Simulation summary

We ran r2SCAN+D3(BJ)-ATM on NbScO₄ (C2/m, no. 12) (remark: without LO-TO splitting) and found that its highest-frequency Γ mode without LO–TO splitting is 869 cm⁻¹.

We ran MACE-MPA-0 (machine-learned potential) on A15 AuTa₃ (+1% biaxial strain in the (001) plane) (remark: without LO-TO splitting) and found that its highest-frequency Γ mode without LO–TO splitting is 89 cm⁻¹.

We ran r2SCAN on Nb₃Ta₄ (I4/mmm, no. 139) (remark: without LO-TO splitting) and found that its highest-frequency Γ mode without LO–TO splitting is 197 cm⁻¹.

When Bi₂TiZr₃Sb₂ (P3m1, no. 156) is calculated with HSE06 (remark: without LO-TO splitting), the highest-frequency Γ mode without LO–TO splitting is 245 cm⁻¹.

When SiC (Pnnm, no. 58) (at 9 GPa) is calculated with PBEsol (remark: without LO-TO splitting), the highest-frequency Γ mode without LO–TO splitting is 997 cm⁻¹. In the lab, SiC (3-layer polytype, F-43m) at ambient pressure shows a highest zone-centre phonon of 795 cm⁻¹ (Raman).

When Sc2ZnO4 (R3m) is calculated with PBEsol (remark: without LO-TO splitting), the highest-frequency Γ mode without LO–TO splitting is 660 cm⁻¹.

We ran PET-OMAD-S (machine-learned potential) on CaGe (Cmcm, no. 63) (remark: without LO-TO splitting) and found that its highest-frequency Γ mode without LO–TO splitting is 218 cm⁻¹.

We ran PBEsol on AlGa₂NP₂ (Imm2, no. 44) (at 4 GPa) (remark: without LO-TO splitting) and found that its highest-frequency Γ mode without LO–TO splitting is 570 cm⁻¹.

We ran r2SCAN on In₄As₃Sb (R3m, no. 160) (-1.5% biaxial strain in the (0001) plane) (remark: without LO-TO splitting) and found that its highest-frequency Γ mode without LO–TO splitting is 223 cm⁻¹.

We ran HSE06 on PbGa₂Mg₄Ba (P4/mmm, no. 123) (remark: without LO-TO splitting) and found that its highest-frequency Γ mode without LO–TO splitting is 235 cm⁻¹.

When InP (P4₂/mnm, no. 136) is calculated with r2SCAN (remark: without LO-TO splitting), the highest-frequency Γ mode without LO–TO splitting is 348 cm⁻¹. In the lab, InP (zinc blende, F-43m) shows a highest zone-centre phonon of 305 cm⁻¹ (single crystal, 300 K, Raman scattering).

When AlBN₂ (Cm, no. 8) is calculated with rev-vdW-DF2 (remark: without LO-TO splitting), the highest-frequency Γ mode without LO–TO splitting is 1115 cm⁻¹.

We ran PBEsol on Ti₂BiLiO₆ (P4mm, no. 99) (remark: without LO-TO splitting) and found that its highest-frequency Γ mode without LO–TO splitting is 793 cm⁻¹.

We ran PBEsol on zircon VScO₄ (remark: without LO-TO splitting) and found that its highest-frequency Γ mode without LO–TO splitting is 923 cm⁻¹. As measured, it has a highest zone-centre phonon of 914.2 cm⁻¹ (powder, Raman).

When Sc₅SbP₄ (Immm, no. 71) is calculated with PET-OMAD-S (machine-learned potential) (remark: without LO-TO splitting), the highest-frequency Γ mode without LO–TO splitting is 341 cm⁻¹.

We ran PBEsol+D3(BJ) on zinc-blende BeSe (F4̄3m, no. 216) (remark: without LO-TO splitting) and found that its highest-frequency Γ mode without LO–TO splitting is 531 cm⁻¹. As measured, BeSe (F-43m) has a highest zone-centre phonon of 501 cm⁻¹ (film, Raman scattering).

When BaAu2SnS2Se2 (C2) is calculated with PET-OMAD-S (machine-learned potential) (remark: without LO-TO splitting), the highest-frequency Γ mode without LO–TO splitting is 313 cm⁻¹.

We ran PBEsol on Ga₃InP₄ (Amm2, no. 38) (remark: without LO-TO splitting) and found that its highest-frequency Γ mode without LO–TO splitting is 363 cm⁻¹.

We ran HISS on Zn₂AuCa₂ (Immm, no. 71) (remark: without LO-TO splitting) and found that its highest-frequency Γ mode without LO–TO splitting is 205 cm⁻¹.

We ran PBEsol on Al₂ZnSiN₄ (I4̄2m, no. 121) (remark: without LO-TO splitting) and found that its highest-frequency Γ mode without LO–TO splitting is 820 cm⁻¹.

We ran PBEsol on BeKAs (P6̄m2, no. 187) (on the lattice of KBeP) (remark: without LO-TO splitting) and found that its highest-frequency Γ mode without LO–TO splitting is 638 cm⁻¹.

When AlOsMoLi (F4̄3m, no. 216) (-2.4% biaxial strain in the (001) plane) is calculated with PET-OMat-S (machine-learned potential) (remark: without LO-TO splitting), the highest-frequency Γ mode without LO–TO splitting is 479 cm⁻¹.

When Mg2ZnHgS4 (P-42m) is calculated with PET-OMat-S (machine-learned potential) (remark: without LO-TO splitting), the highest-frequency Γ mode without LO–TO splitting is 336 cm⁻¹.

When FeV₂NbTi₂ (C2/m, no. 12) (-4.5% biaxial strain in the (100) plane, other dimensions held) is calculated with PET-OMat-S (machine-learned potential) (remark: without LO-TO splitting), the highest-frequency Γ mode without LO–TO splitting is 446 cm⁻¹.